Calculated properties

According to DFT-r2SCAN, triclinic LiSi2BO6 (P1, no. 1) has a theoretical direct gap E_g^dir of 6.93 eV.
According to DFT-r2SCAN, TaMn (Pm-3m) has an incompressibility of 254 GPa.
According to DFT-r2SCAN, monoclinic MnScO3 (Cc, no. 9) has a volume per atom of 11 Å^3/atom.
At the DFT-r2SCAN level, rhombohedral Li4NdTe3 (R-3m, no. 166) (remark: 4f moments left out) shows a net magnetization of 0.0 Bohr magnetons per atom.
At the r2SCAN+U level, monoclinic Cs2CoO3 (Cc, no. 9) shows a theoretical direct gap E_g^dir of 1.16 eV.
At the DFT-r2SCAN level, monoclinic Rb4AgAu4Zn (C2/m, no. 12) shows a formation energy of -0.2 eV per atom.
According to DFT-r2SCAN, orthorhombic cesium metaborate (Cmc2_1, no. 36) has a volume per atom of 18 Å^3/atom. As measured, CsBO2 (R-3c) has a volume of 18.71 Å³/atom (diffraction).
At the r2SCAN+U level, orthorhombic cobalt monoxide (C222_1, no. 20) shows a current spin polarization P (maximized over direction) of 0.0 %, a maximal altermagnetic spin-splitting energy of 0.00 eV and an avg. altermagnetic splitting ΔE_avg of 0.000 eV.
According to DFT-r2SCAN, tetragonal LaNiGe3 (I4mm, no. 107) has a net magnetization of 0.0 Bohr magnetons per atom.
At the DFT-HSE06 level, monoclinic LaLuO2F2 (C2/c, no. 15) shows a theoretical bandgap of 6.3 eV.
According to r2SCAN+U, cubic potassium hexafluorocobaltate(III) (Fm-3m, no. 225) has a net magnetization of 0.0 Bohr magnetons per atom.
According to r2SCAN+rVV10, MgP2O6 (C2/c) has a density ρ of 2.91 g cm⁻³, a formation energy with respect to competing phases of 6 meV atom⁻¹ and a cohesive energy of 5.52 eV per atom. Measurements on MgP2O6 (amorphous) find a density of 2.43 g/cm³ (melt-quenched glass).
According to r2SCAN+rVV10, orthorhombic Li2CrTiO4 (Imma, no. 74) has a volume per atom of 9 Å^3/atom.
At the r2SCAN+U level, NiMnO(PO4) (C2/c) shows a density ρ of 4.27 g cm⁻³ and a formation energy with respect to competing phases of 7 meV atom⁻¹.
According to r2SCAN+U, monoclinic NbVCl4F2 (C2/m, no. 12) has a formation energy of -2.1 eV per atom.
At the DFT-r2SCAN level, tetragonal Ti2Ta2VC5 (I4/mmm, no. 139) shows an incompressibility of 297 GPa.
At the DFT-r2SCAN level, rhombohedral Sc2Fe3Ir (R-3m, no. 166) shows a net magnetization of 1.1 Bohr magnetons per atom.
At the r2SCAN+rVV10 level, monoclinic Na2SbBr5 (C2, no. 5) shows a volume per atom of 31 Å^3/atom.
At the DFT-PBE level, orthorhombic Cs2MnP2 (Ibam, no. 72) shows a net magnetization of 0.1 Bohr magnetons per atom.
According to r2SCAN+U, orthorhombic BaFe3(PO4)3 (Imma, no. 74) has a volume per atom of 12 Å^3/atom.
According to DFT-r2SCAN, Sc6OsTe2 (P-62m) has a volume per atom of 22 Å^3/atom. As measured, it has a volume of 21.63 Å³/atom (diffraction).
At the DFT-PBE level, ZrMn6P4 (P-6m2) shows a density ρ of 6.73 g cm⁻³, a formation energy with respect to competing phases of 19 meV atom⁻¹, a cohesive energy of 4.67 eV per atom and an electronic DOS g(E_F) of 0.49 per eV per atom.
At the PBEsol+DMFT at 600 K, paramagnetic level, trigonal Cr3SeBr7 (P3m1, no. 156) shows a largest equal-time local moment ⟨m_z²⟩^(1/2) from dynamical mean-field theory (DMFT) of 3.36 μB, a largest long-lived local moment along one axis in paramagnetic DMFT of 3.2 μB and a theoretical energy gap of the paramagnetic state from dynamical mean-field theory of 1.3 eV.
At the DFT-r2SCAN level, tetragonal Li2Zn3O4 (P-4m2, no. 115) shows a net magnetization of 0.0 Bohr magnetons per atom.